Computed values

r2SCAN+rVV10 predicts that the (001) surface of BaPr2CuO5 (P4/mbm) has a γ_surf of 1.53 J/m2.
r2SCAN+rVV10 predicts that Sn₃AgK₃Se₈ (P4/nbm) has a magnetic moment per atom of 0.00 Bohr magnetons per atom.
hybrid DFT (HSE06) predicts that SnGa₂MgN₄ (I4̄2m) has a calculated E_g^dir of 2.44 eV and a calculated band gap in the presence of spin-orbit coupling of 2.43 eV.
DFT (r2SCAN) predicts that Al₇Sc₈NiF₄₈ (R3̄) has a ΔE_f of -3.94 eV/atom.
DFT (r2SCAN) predicts that a (211̄) slab of La₂C₃N₆ (C2/c) has an ionization potential (IP) of 6.06 eV.
DFT (r2SCAN) gives AlLuB₄ (Cmmm) a mean atomic volume of 9.8 Å³/atom. When it is measured, the volume is 9.88 Å³/atom (298 K, diffraction).
DFT (r2SCAN) gives ordered ZnSe₀.₈S₀.₂ (R3m) a mass per unit volume of 5.07 g cm⁻³, an E_hull (compound itself excluded from the hull) of 8 meV/atom and a cohesive energy per atom of 2.90 eV/atom.
DFT (r2SCAN) gives Ca₃Cs₄H₁₀ (I4/mmm) a mean atomic volume of 21.1 Å³/atom.
a fit to the RPA's screening (on r2SCAN's bands) predicts that CaBiO2Cl (P21/m) has an inverse screening length of 1.28 Å⁻¹.
hybrid DFT (HSE06) predicts that As₂TeSe₂ (C2/m) has a calculated E_g^dir of 1.13 eV.
DFT (r2SCAN) gives the point defect Hᵢ in ordered W₀.₂₅Mo₀.₇₅ (Fm3̄m) a change in total magnetic moment of the cell on adding one H atom of 0.00 μ_B.
hybrid DFT (HSE06) predicts that AlSi₂P (I4̄2d) has a magnetic moment per atom of 0.00 Bohr magnetons per atom.
r2SCAN (on a learned potential's structures, which DFT didn't relax again where its forces were small, with any size correction from that potential's own relaxations) predicts that Rb₃NbO₈ (I4̄2m) (remark: here with no correction for the supercell's size) has an activation barrier for interstitial hydrogen migration in three dimensions of 0.719 eV.
r2SCAN+rVV10 gives a (001) slab of NbIn₃₁Te₁₆Se₃₂ (Cm) a γ_surf of 0.46 J/m2.
r2SCAN+rVV10 predicts that Mo₄Cs₂O₁₃ (P1̄) has a mean atomic volume of 16.5 Å³/atom.
DD-RSH-CAM with spin-orbit coupling gives Ga₅AgSe₈ (P4̄2m) an offset of the lowest direct gap above the band gap calculated with DD-RSH-CAM of 0.16 eV.